Compound & Symmetry & Case & Functional & Remark & Highest phonon wavenumber at q = 0 (without LO–TO splitting) [cm⁻¹] & lab value \\
\hline
SnGe₂TiO₈ & Cmm2, No. 35 & - & PET-MAD-S 1.6 (machine-learned potential) & without LO-TO splitting & 812 & - \\
AgCuNiSn & F4̄3m, No. 216 & - & MACE-MPA-0 (machine-learned potential) & without LO-TO splitting & 168 & - \\
wurtzite GaP & - & - & DFT-r2SCAN & without LO-TO splitting & 375 & GaP (F-43m): highest zone-centre phonon = 366 cm⁻¹ (300 K, infrared reflectivity) \\
ZrTiCN & P4/mmm, No. 123 & - & DFT-PBEsol & without LO-TO splitting & 639 & - \\
rock-salt HfN & - & - & DFT (LDA) & without LO-TO splitting & 523 & - \\
CuInSe₂ & P4̄m2, No. 115 & biaxially strained by +1% in the (001) plane & PET-OMat-S (machine-learned potential) & without LO-TO splitting & 194 & unstrained CuInSe2 (I-42d): highest zone-centre phonon = 212 cm⁻¹ (unpolarised far-infrared reflectivity) \\
TiS₂ & P3̄m1, No. 164 & - & PBE+D3(BJ) & without LO-TO splitting & 381 & - \\
CaMnF4 & I4/mcm & - & DFT-PBE & without LO-TO splitting & 424 & - \\